Simulation summary

formula, symmetry, measured, functional, remark, result
CuB2O4, I-42d, "refractive index 1.75 (at 589 nm), size of the birefringence 0.0031 (at 800 nm, 293 K, static birefringence at the 1.55 eV probe energy)", PBE+D3, "of the electrons alone, at long wavelengths", refractive index 2.22; birefringence 0.189
B2 HfCo, Pm-3m, formation enthalpy -85.7 kJ/mol (by direct synthesis calorimetry), DFT (PBE), -, formation energy -0.38 eV/atom
Rh2Si, Pnma, -, r²SCAN+D3, -, formation energy -0.78 eV/atom
alpha-spodumene (LiAlSi2O6), -, "volume 9.73 Å³/atom (297 K, diffraction)", vdW-DF-cx, -, volume 9.8 Å³/atom
dolomite calcium magnesium carbonate, #148, -, DFT (r2SCAN), -, cohesive energy 5.92 eV per atom
tetrapotassium hexaniobate, #33, volume 15.55 Å³/atom (diffraction), DFT (PBEsol), -, volume 15.5 Å³/atom
L21 Pd2ZrSn, -, "a = 6.561 Å (cubic MnCu2Al-type full Heusler, 300 K, powder XRD)", BEEF-vdW, -, lattice constant a 6.669 Å
C15 LaPt2, #227, a = 7.755 Å (diffraction), rVV10, -, lattice constant a 7.952 Å
cerium mononitride, #225, -, r²SCANh, -, spin moment of Ce 0.84 μB
Cu3SbSe4, I-42m, "a = 5.654, c = 11.256 Å (tetragonal)", LAK, -, lattice constant a 5.775 Å; lattice constant c 11.538 Å
Rb2Cu2TiS4, #132, "a = 5.605, c = 13.154 Å (153 K, X-ray diffraction)", rVV10, -, lattice constant a 5.627 Å; lattice constant c 13.212 Å
Cu2CoSnS4, I-42m, a = 5.399 Å (tetragonal), RPBE, -, lattice constant a 5.487 Å; lattice constant c 10.901 Å